Formula; Space group; Case; Functional; Remark; Computed bandgap energy [eV]; measured
Al8Sb5As3; R3; -; AM05; doubtful: the gap is so narrow that the bands may be crossed or inverted; 0.03; -
B5PAs3Sb; R3m, no. 160; -; HISS+SOC; -; 1.25; -
Zn10TiZr; C2/m, no. 12; -; DFT-HSE06; -; 0.00; -
Zn2AuAgZr2; P-6m2, no. 187; at 5 GPa; rVV10; -; 0.00; -
W2CrSi2C5; P3m1; -; DFT-HSE06; -; 0.00; -
MgCaLi2Br4Cl2; P1, no. 1; -; DFT-r2SCAN; -; 5.43; -
BiGa4As3; P-43m, no. 215; -; LC-ωPBE; -; 4.67; -
Lu2CaO4; Cmcm, no. 63; -; DFT-HSE06; -; 4.76; -
α-As2Te3; -; -2% biaxial strain in the (001) plane; DD-r2SCANH; -; 0.46; unstrained As2Te3 (C2/m): band gap 1.0 eV (298 K)
Sc2GaAlN4; P2/m; +1% uniaxial strain along [100]; B3PW91; doubtful: the step to a band edge, which was taken from another method's bands, may not hold here; 2.65; -
AgYSrSSe2; Cmcm, no. 63; on the lattice of BaYAgSSe2; DFT-r2SCAN; -; 1.96; -
ScGaRb2O4; P2/m, no. 10; on the lattice of K2GaScO4; DFT-HSE06; -; 5.04; -
Al6Pt4RhRu; I4/mmm, no. 139; -; HISS; -; 0.00; -
V4Ta3Hf5; I4mm, no. 107; -; rVV10; -; 0.00; -
SnGe3S4; Pm; +2.4% biaxial strain in the (001) plane; DFT-r2SCAN; -; 1.43; Ge0.75Sn0.25S (Pnma): band gap 1.4 eV (nanostructure, diffuse reflectance)
CsRbF2; P4/mmm; -; r2SCAN+D4; -; 7.01; -
Al2InN3; P3m1, no. 156; -2% uniaxial strain along [0001]; GLLB-SC; -; 2.57; -
Zn2SSe; P-4m2, no. 115; +2.4% biaxial strain in the (001) plane, other dimensions held; DFT-HSE06; -; 2.60; -
MgV4C2Sb; P-6m2, no. 187; -; DFT-r2SCAN; -; 0.00; -
SnPt3; P63/mmc, no. 194; -; DFT-HSE06; -; 0.00; -
Sr2K2AsP; P-4m2, no. 115; on the lattice of K2Ba2AsP; DFT-HSE06; -; 1.54; -
CdMgSe2; P-4m2, no. 115; -1.2% biaxial strain in the (001) plane; TM; -; 1.75; -
AuLi2As; P63/mmc, no. 194; -; DFT-HSE06; -; 0.00; -
SrC6; R-3m, no. 166; -; HSEsol; -; 0.00; SrC6 (P63/mmc): band gap 0 eV (a metal, no gap)